DFT results

monoclinic Li3Fe3SbO8 [#12] / DFT-r2SCAN / magnetization M: 0.30 μB/atom
orthorhombic NaLiFe2F6 [#38], +0.5% [100] uniaxial strain / DFT-PBEsol / magnetization M: 0.80 μB/atom
Mg5Cd3S8 [P222] / DFT-PBE / calculated bandgap: 2.42 eV
GeCrTe3, isolated sheet / DFT-PBE / electron affinity: 4.59 eV
monoclinic Fe7Co5Ni2 [#10], +2% equibiaxial strain in (001) / DFT-PBEsol / magnetization M: 2.05 μB/atom
trigonal MgCdSSe [#156], -0.8% equibiaxial strain in (10-10) / DFT-PBE (remark: without LO-TO splitting) / highest-frequency Γ mode without LO–TO splitting: 297 1/cm
Si2GeSn [R3m] / DFT-PBE / a-axis length: 4.112 angstrom / lattice parameter c: 20.34 angstrom / D_calc: 4.140 g/cm³ / average distance from each atom to its closest neighbor: 2.477 angstrom / distance from germanium to the closest atom in its first coordination shell: 2.421 angstrom / longest Ge–neighbour distance in the first coordination sphere: 2.589 angstrom
trigonal InYO3 [#156] / GW (G0W0 from PBE) / calculated minimum direct band gap: 3.162 eV
α-Na2MgPb / LAK / cell volume per atom: 29.6 A^3/atom [measured: volume 28.75 Å³/atom (293 K, diffraction)]
cubic Ba2CoWO6 [#225] / DFT-PBE / density of states N(E) averaged over approximately EF ± 0.2 eV: 0.463 states/eV per atom / spin polarisation near the Fermi level: -99.99 % / highest spin moment of any atom: 2.567 Bohr magnetons [measured: ordered moment 2 μB (cubic double perovskite, rock-salt ordered, powder, for Co, 2 K, neutron diffraction)]
orthorhombic BiSbV2O8 [#44] / DFT-r2SCAN / highest spin moment of any atom: 1.150 Bohr magnetons
rhombohedral BePbSTe [#160] / PET-OMAD-S (machine-learned potential) / C11: 99.33 GPa / C12: 56.00 GPa / C13: 19.94 GPa / C33: 92.71 GPa / C44: -13.54 GPa
VC2 [P6/mmm], on the lattice of VB2 / DFT-PBE / density of states N(E) averaged over approximately EF ± 0.2 eV: 0.702 states/eV per atom / Fermi-surface average of vF: 5.248 10⁵ m/s / highest spin moment of any atom: 0.000 Bohr magnetons
monoclinic SnSi6Ge7 [#5], +1% equibiaxial strain in (100), other strain components zero / DFT-PBE (remark: doubtful: it includes the strain energy of another functional's geometry) / strain energy per atom: -5.209 meV per atom
PbCdS2 [P3m1], at 4.5 GPa / SevenNet-l3i5 (machine-learned potential) / cell volume per atom: 27.9 A^3/atom
monoclinic NiTi [#11] / PET-OMat-S (machine-learned potential) / cell volume per atom: 13.7 A^3/atom [measured: volume 13.70 Å³/atom (diffraction)]
hexagonal TaB2, +0.75% equibiaxial strain in (0001) / PET-OMat-S (machine-learned potential) / lowest q = 0 optical phonon frequency ν_opt (minus sign if imaginary): 392.8 1/cm
4H-SiC [P63mc], +1% biaxial strain in the (11-20) plane / PBE0@PBE / calculated minimum direct band gap: 4.969 eV [measured: unstrained SiC (cubic, F-43m): smallest direct gap 6.0 eV (300 K)]
CaHgAsI [Pmm2] / DFT-PBE (remark: doubtful) / hole effective mass (harmonic mean over directions): 1.869 m0
hexagonal MoC [#194] / DFT-PBE / ΔHf: -0.02 eV per atom [measured: MoC (phase not stated): formation enthalpy -8.368 kJ/mol, or -0.04336 eV/atom (298 K)]
orthorhombic LaLuO3 [#62], +3% [010] uniaxial strain / DFT-PBE / strain energy per atom: 5.603 meV per atom / uniaxial tensile stress (negative in compression): 4.046 GPa
rhombohedral SbB5N6 [#155] / GFN1-xTB (tight binding) / density of states N(E) averaged over approximately EF ± 0.4 eV: 0.397 states/eV per atom
monoclinic ordered Sc0.75Al0.25N [#6], -3% equibiaxial strain in (010), other strain components zero / DFT-HSE06 (remark: doubtful: it includes the strain energy of another functional's geometry) / strain energy per atom: 14.30 meV per atom
monoclinic BiSbI [#8] / PET-OMAD-S+D3(BJ) (machine-learned potential) / cell volume per atom: 31.3 A^3/atom
MoO3, isolated sheet / DFT-PBE / hole effective mass (harmonic mean over directions): 1.250 m0
rhombohedral CaLa2TiO6 [#148] / MACE-MPA-0 (machine-learned potential) / cell volume per atom: 13.9 A^3/atom
tetragonal NbO2 [#141], pressure: 3 GPa / DFT-PBE / a-axis length: 4.019 angstrom / lattice parameter c: 8.775 angstrom / D_calc: 5.854 g/cm³ / average distance from each atom to its closest neighbor: 2.010 angstrom [measured: NbO2 (I41/a) at ambient pressure: density 5.9 g/cm³ (X-ray)]
Al7GaN4P4 [Pm], +3% shear strain between [010] and [001] / PET-OMat-S+D3(BJ) (machine-learned potential) / strain energy per atom: 2.457 meV per atom / tangential stress: 1.772 GPa
rhombohedral GaSb [#166], pressure: 2 GPa / PET-OMAD-S (machine-learned potential) / C11: 78.56 GPa / C12: 62.53 GPa / C13: 55.99 GPa / C33: 72.55 GPa / C44: 7.18 GPa
ZrMoN2 [R-3m] / DFT-PBEsol / density of states N(E) averaged over approximately EF ± 0.2 eV: 0.532 states/eV per atom / Fermi-surface average of vF: 4.849 10⁵ m/s
alpha-CaF2, +1% equibiaxial strain in (111) / HSE06@PBE / calculated minimum direct band gap: 10.06 eV [measured: unstrained CaF2 (fluorite, Fm-3m): smallest direct gap 11.7 eV (single crystal, Γ15-Γ1 interband transition, above exciton peak, reflection spectra)]
tetragonal BaCaTi2O6 [#99] / DFT-PBE / cell volume per atom: 12.9 A^3/atom